Computed values

Cd2Mn2SeTe3 [P3m1, No. 156], uniaxial strain ∥ [1-100]: +1.5% by GGA-PBE => a 4.196 Å, lattice constant c 13.62 Å, density 6.439 g/cm³, average distance from each atom to its closest neighbor 2.884 Å, smallest first-neighbour distance of manganese 2.767 Å, largest Mn–ligand distance in the first coordination shell 3.500 Å
Ca2O6SnTa [P4/mmm, No. 123], P = 2.5 GPa by GGA-PBE => a 4.036 Å, lattice constant c 8.138 Å, density 5.961 g/cm³, average distance from each atom to its closest neighbor 2.170 Å, ⟨d_NN⟩ (Ca site, 12-fold coordination) 2.862 Å
cesium silver indium chloride double perovskite by GGA-PBEsol => a 10.38 Å, density 4.160 g/cm³, average distance from each atom to its closest neighbor 2.773 Å, smallest first-neighbour distance of cesium 3.672 Å, largest Cs–ligand distance in the first coordination shell 3.672 Å; vs experiment: a = 10.47 Å (cubic double perovskite (elpasolite), 300 K, powder XRD)
theta-aluminium oxide, uniaxial strain ∥ [001]: +2% by GGA-PBEsol => a 11.68 Å, b 2.921 Å, lattice constant c 5.750 Å, density 3.570 g/cm³, average distance from each atom to its closest neighbor 1.795 Å, smallest first-neighbour distance of oxygen 1.763 Å; vs experiment: Al2O3 (C2/m): a = 11.854, b = 2.904, c = 5.622 Å (neutron powder diffraction, on the paper's own axes); unstrained Al2O3 (θ, C2/m): density 3.6 g/cm³ (approximate value)
Re2MoO9 [P4/mmm] by GGA-PBE => a 3.799 Å, lattice constant c 11.41 Å, density 6.173 g/cm³, average distance from each atom to its closest neighbor 1.890 Å, smallest first-neighbour distance of rhenium 1.870 Å, largest Re–ligand distance in the first coordination shell 1.904 Å
MoReSe4, sheet, uniaxially strained by +0.75% along a shortest lattice vector by GGA-PBE => a 3.269 Å, b 5.771 Å, average distance from each atom to its closest neighbor 2.523 Å, z_max − z_min of the atomic positions 3.563 Å, smallest first-neighbour distance of molybdenum 2.545 Å, largest Mo–ligand distance in the first coordination shell 2.603 Å
GeO8Si2Sn [Cmm2, No. 35], (100) biaxial strain, ε = +0.8% by GGA-PBEsol => a 6.120 Å, b 6.326 Å, lattice constant c 5.820 Å, density 5.535 g/cm³, average distance from each atom to its closest neighbor 1.825 Å, smallest first-neighbour distance of tin 2.023 Å
Bi5FeO15Ti3 [Cm, No. 8] by PBE+U => a 5.709 Å, b 5.545 Å, lattice constant c 20.85 Å, conventional unit cell angle β 97.20 °
wurtzite aluminum antimonide [P6_3mc, No. 186] by GGA-PBEsol => a 4.349 Å, lattice constant c 7.159 Å, density 4.212 g/cm³, average distance from each atom to its closest neighbor 2.668 Å, shortest distance between aluminum and a neighbouring atom 2.668 Å; vs experiment: AlSb (F-43m): density 4.26 g/cm³ (300 K)
CoRuAl2 [P4/mmm] by GGA-PBEsol => a 2.914 Å, lattice constant c 5.793 Å, density 7.226 g/cm³, average distance from each atom to its closest neighbor 2.505 Å, smallest first-neighbour distance of ruthenium 2.545 Å, largest Ru–ligand distance in the first coordination shell 2.545 Å
ordered Ge0.5Si2.5N4 [Pm, No. 6], uniaxial strain ∥ [010]: +1% by r²SCAN => a 7.645 Å, b 2.964 Å, lattice constant c 7.670 Å, density 3.579 g/cm³, average distance from each atom to its closest neighbor 1.738 Å, smallest first-neighbour distance of nitrogen 1.713 Å
Al2IrTa [I-4m2, No. 119], uniaxial strain ∥ [110]: -2.4% by GGA-PBEsol => a 3.821 Å, lattice constant c 8.188 Å, density 11.87 g/cm³, average distance from each atom to its closest neighbor 2.668 Å, smallest first-neighbour distance of aluminum 2.668 Å, largest Al–ligand distance in the first coordination shell 2.800 Å
Si4TaTi3 [Pmmm, No. 47], (100) biaxial strain, ε = +1.2% by DFT-LDA => a 3.487 Å, b 4.328 Å, lattice constant c 7.618 Å, density 6.310 g/cm³, average distance from each atom to its closest neighbor 2.574 Å, smallest first-neighbour distance of tantalum 2.611 Å
Al3GaIn2N6 [P31m, No. 157] by GGA-PBE => a 5.690 Å, lattice constant c 5.359 Å, density 5.132 g/cm³, average distance from each atom to its closest neighbor 1.952 Å, smallest first-neighbour distance of nitrogen 1.888 Å, largest N–ligand distance in the first coordination shell 2.193 Å
B2 GaIr by r²SCAN => a 3.029 Å, density 15.65 g/cm³, average distance from each atom to its closest neighbor 2.623 Å; vs experiment: a = 3.004 Å (CsCl type)
Fe4MnNi3Pt2 [Pm, No. 6] by GGA-PBE => a 6.357 Å, b 2.666 Å, lattice constant c 7.719 Å, density 11.09 g/cm³, average distance from each atom to its closest neighbor 2.526 Å, conventional unit cell angle β 104.8 °